First-principles data

Calculations on Ir3Co13 (Cmm2, no. 35) with BEEF-vdW (remark: doubtful: it includes the strain energy of another functional's geometry) yield an E_form of 0.05 eV per atom. With r2SCAN+rVV10, we obtain for Sn2PtTe6 (P-3m1, no. 164) a cell volume per atom of 29.7 Å³/atom. With v2-sregTM, we obtain for Sr2NiO4 (I4/mmm, no. 139) (ISPIN = 1) a DOS within ~0.4 eV of E_F of 1.006 states/eV per atom. Calculations on HfGeSi2O8 (Pm, no. 6) with PBEsol yield an E_form of -2.66 eV per atom. With HSE06, we obtain for BaF2 (P63/mmc) (at 16 GPa) an electron band mass of 0.52 mₑ. With SevenNet-0+D3(BJ) (machine-learned potential), we obtain for C5H13Cl3N2Mn (P21) a Voigt–Reuss–Hill shear modulus of 3.99 GPa, a modulus of elasticity (Hill average) of 10.96 GPa and an isotropic Poisson ratio (VRH) of 0.375. Calculations on MgLaNi2Ga2 (P-3m1) with LDA yield a cell volume per atom of 17.0 Å³/atom. With LDA, we obtain for Ti3CrGe4 (R-3m, no. 166) a net magnetic moment μ of 0.23 μ_B/atom. Calculations on Ni3PtCu4 (P2/m, no. 10) with PBEsol yield an E_form of -0.02 eV per atom. With rev-vdW-DF2, we obtain for Ga2Se2S (R3m, no. 160) (remark: without LO-TO splitting) an ω_max(Γ) of 308 cm⁻¹. Calculations on Mg4In3Cd (P4/mmm, no. 123) with HSE06 yield a calculated band-gap energy of 0.00 eV. Calculations on Fe2NiZnN (P4/mmm, no. 123) with HSE06 yield a calculated band-gap energy of 0.00 eV. With MACE-MPA-0+D3(BJ) (machine-learned potential), we obtain for SrAg2SiS3Se (P1, no. 1) an E_form of -0.91 eV per atom. With OFR2, we obtain for BaSi2 (P6/mmm, no. 191) an E_form of -0.40 eV per atom. In experiments on BaSi2 (Pnma), the formation enthalpy is -36.6 kcal/mol (298 K). Calculations on MgMnCoPt (P42/mmc, no. 131) with PBEsol yield a DOS within ~0.4 eV of E_F of 0.907 states/eV per atom, a spin polarisation of the electronic states near the Fermi level of 13.91 %, a largest local magnetic moment (spin contribution) of 3.141 μB and a total-energy difference E − E(ordered F-43m) of 24.84 meV/atom. Calculations on Cu2InSn (Amm2, no. 38) with r2SCAN+SOC yield a DOS within ~0.2 eV of E_F of 0.291 states/eV per atom and a ⟨v_F⟩ of 12.03 10⁵ m/s. With PBEsol, we obtain for TiMn2Mg (P4/mmm, no. 123) (remark: doubtful) a calculated band-gap energy of 0.00 eV. Calculations on CaMnRuGe2 (I-4m2, no. 119) (magnetic ordering: UUD) with PBEsol yield a DOS within ~0.4 eV of E_F of 0.663 states/eV per atom, a spin polarisation of the electronic states near the Fermi level of -3.46 %, a largest local magnetic moment (spin contribution) of 2.663 μB and an energy relative to the ferromagnetically initialized state of 140.2 meV per Mn atom. Calculations on Mg2ZrGeO6 (R3, no. 146) with PBEsol yield an electron band mass of 1.03 mₑ. Calculations on Ti2Cu3 (I4/mmm, no. 139) with PET-OMat-S (machine-learned potential) yield a cell volume per atom of 13.9 Å³/atom. Measurements on it find a volume of 13.77 Å³/atom (diffraction). With r2SCAN, we obtain for Sr2MoO4 (I4/mmm, no. 139) (in the unit cell of Sr2VO4) a DOS within ~0.2 eV of E_F of 0.280 states/eV per atom. Calculations on Ir8Ge (I4/mmm, no. 139) with PET-OMat-S (machine-learned potential) yield a lowest zone-centre optic mode frequency (negative when imaginary) of 59.19 cm⁻¹. With SevenNet-0 (machine-learned potential), we obtain for ScPb2TaO6 (P4/mbm) (-2% uniaxial strain along [100]) a strain energy per atom of 3.127 meV/atom and a uniaxial stress (tension positive) of -3.644 GPa. With r2SCAN, we obtain for Rb2LiNF6 (Fm-3m, no. 225) (remark: doubtful) a harmonic average of the effective mass of holes over crystal directions of 3.670 mₑ. With PET-OMat-S (machine-learned potential), we obtain for ordered Mg0.75Zn0.25S0.25Te0.75 (R3m, no. 160) a bulk modulus B of 40 GPa. Calculations on CdMnS2 (Cm, no. 8) with r2SCAN yield an average of the 4 shortest interatomic distances from the S site of 2.483 Å. Calculations on PdNi2In (P4/mmm, no. 123) ((001) plane strained biaxially by -1%) with PBEsol yield a calculated band-gap energy of 0.00 eV. Calculations on ordered Cd0.25Hg0.25Zn0.5Te (Pm, no. 6) with HSE06 yield a calculated band-gap energy of 1.23 eV. Calculations on Pb2CaNBi (P4/mmm) with r2SCAN yield a cell volume per atom of 25.3 Å³/atom. Calculations on Sr3MoO6 (P21/c, no. 14) (under 2 GPa) with HSE06 yield a calculated band-gap energy of 3.71 eV. With optB86b-vdW, we obtain for ordered TiTa0.5Nb0.5NiAl5 (I4/mmm, no. 139) (remark: doubtful: it includes the strain energy of another functional's geometry) an E_form of -0.28 eV per atom. With HSE12+SOC, we obtain for Sn3Ge2Si7 (P3m1, no. 156) a calculated smallest direct gap of 0.834 eV.